DFT-HSE06 gives AlInCu2Se4 (space group I-4) (+1.5% (001) biaxial strain) a unit-cell edge length a of 5.820 Å, a c lattice constant of 11.17 Å, a ρ_calc of 5.134 g/cm3, an average nearest-neighbor distance of 2.452 Å, a minimum first-shell coordination distance d_min of In of 2.605 Å and a longest In bond length in the first coordination shell of 2.605 Å. DFT-r2SCAN predicts that Fe2MnTi3 (space group P4/mmm) (at 4 gigapascals) has a unit-cell edge length a of 2.928 Å, a c lattice constant of 8.839 Å, a ρ_calc of 6.796 g/cm3, an average nearest-neighbor distance of 2.537 Å, a minimum first-shell coordination distance d_min of Mn of 2.551 Å and a longest Mn bond length in the first coordination shell of 2.551 Å. DFT-r2SCAN gives Al3InP2SbAs (space group Amm2) (at 6 gigapascals) a unit-cell edge length a of 3.978 Å, a unit-cell edge length b of 8.059 Å, a c lattice constant of 11.31 Å, a ρ_calc of 4.161 g/cm3, an average nearest-neighbor distance of 2.409 Å and a minimum first-shell coordination distance d_min of In of 2.478 Å. DFT-r2SCAN gives AlTi3N (space group Pm-3m) a unit-cell edge length a of 4.112 Å, a ρ_calc of 4.410 g/cm3, an average nearest-neighbor distance of 2.226 Å and an average distance between Al and its 12 nearest neighbours of 2.907 Å. Experiment gives it a = 4.112 Å (powder). DFT-PBEsol predicts that TlAgSe2 (space group R-3m) (-1.2% (11-20) biaxial strain) has a unit-cell edge length a of 3.990 Å, a c lattice constant of 19.17 Å, a ρ_calc of 8.757 g/cm3, an average nearest-neighbor distance of 2.742 Å, a minimum first-shell coordination distance d_min of Se of 2.688 Å and a longest Se bond length in the first coordination shell of 2.932 Å. r2SCAN+D3(BJ) gives PdSnS4 (space group C2/m) a unit-cell edge length a of 11.25 Å, a unit-cell edge length b of 3.603 Å, a c lattice constant of 6.185 Å, a ρ_calc of 4.764 g/cm3, an average nearest-neighbor distance of 2.425 Å and an average distance between Pd and its 6 nearest neighbours of 2.403 Å. DFT-r2SCAN gives YNaO2 (space group P6_3/mmc) (under uniaxial strain of -2% in the [11-20] direction) a unit-cell edge length a of 3.389 Å, a c lattice constant of 11.29 Å, a ρ_calc of 4.314 g/cm3, an average nearest-neighbor distance of 2.332 Å, a minimum first-shell coordination distance d_min of O of 2.270 Å and a longest O bond length in the first coordination shell of 2.591 Å. DFT-r2SCAN predicts that rock-salt CaSe (space group Fm-3m) (under uniaxial strain of +0.5% in the [111] direction) has a unit-cell edge length a of 5.948 Å, a ρ_calc of 3.758 g/cm3, an average nearest-neighbor distance of 2.974 Å, a minimum first-shell coordination distance d_min of Se of 2.974 Å, a longest Se bond length in the first coordination shell of 2.974 Å and a mean ε_trans of -0.128 %. Experiment gives unstrained CaSe (Fm-3m) a density of 3.82 g/cm³. Experiment gives unstrained CaSe (rock salt, Fm-3m) a = 5.924 Å. DFT-r2SCAN predicts that NiCo3 (space group Pm-3m) (at 3 gigapascals) has a unit-cell edge length a of 3.483 Å, a ρ_calc of 9.259 g/cm3, an average nearest-neighbor distance of 2.463 Å, a minimum first-shell coordination distance d_min of Co of 2.463 Å, a longest Co bond length in the first coordination shell of 2.463 Å and a volume change of -1.301 %. DFT-r2SCAN predicts that RhMoZrHf (space group P4mm) has a unit-cell edge length a of 3.290 Å, a c lattice constant of 6.595 Å, a ρ_calc of 10.90 g/cm3 and an average nearest-neighbor distance of 2.844 Å. DFT-r2SCAN gives ZnKCsO2 (space group I4mm) a unit-cell edge length a of 4.189 Å, a c lattice constant of 13.61 Å, a ρ_calc of 3.746 g/cm3, an average nearest-neighbor distance of 2.177 Å and an average distance between Cs and its 5 nearest neighbours of 2.968 Å. DFT-r2SCAN predicts that SnGeSi4 (space group P3m1) (at 2 GPa) has a unit-cell edge length a of 3.969 Å, a c lattice constant of 9.773 Å, a ρ_calc of 3.782 g/cm3, an average nearest-neighbor distance of 2.393 Å, a minimum first-shell coordination distance d_min of Ge of 2.394 Å and a longest Ge bond length in the first coordination shell of 2.417 Å. DFT-r2SCAN gives InN (space group F-43m) (at 2.5 gigapascals) a unit-cell edge length a of 4.971 Å, a ρ_calc of 6.968 g/cm3, an average nearest-neighbor distance of 2.152 Å, a minimum first-shell coordination distance d_min of N of 2.152 Å, a longest N bond length in the first coordination shell of 2.152 Å and a volume change of -1.704 %. When InN (cubic, F-43m) at ambient pressure is measured, the density is 6.97 g/cm³ (X-ray). When InN (zincblende, F-43m) at ambient pressure is measured, a = 4.974 Å. DFT-HSE06 predicts that Al4Ga2N3P3 (space group Cm) has a unit-cell edge length a of 18.14 Å, a unit-cell edge length b of 3.489 Å, a c lattice constant of 5.698 Å, a ρ_calc of 3.522 g/cm3, an average nearest-neighbor distance of 2.024 Å and a lattice angle β of the conventional cell of 90.22 degrees. DFT-HSE06 predicts that Pb2CaSrTeS3 (space group Pm) has a unit-cell edge length a of 7.462 Å, a unit-cell edge length b of 4.296 Å, a c lattice constant of 7.563 Å, a ρ_calc of 5.539 g/cm3, an average nearest-neighbor distance of 2.886 Å and a lattice angle β of the conventional cell of 108.7 degrees. DFT-HSE06 gives Pd3Na2O4 (space group Immm) (under uniaxial strain of -2% in the [001] direction) a unit-cell edge length a of 3.049 Å, a unit-cell edge length b of 5.454 Å, a c lattice constant of 13.01 Å, a ρ_calc of 6.589 g/cm3, an average nearest-neighbor distance of 2.101 Å and a minimum first-shell coordination distance d_min of Na of 2.348 Å. In experiments on unstrained Pd3Na2O4 (orthorhombic, Immm), the density is 6.49 g/cm³ (X-ray density, X-ray diffraction).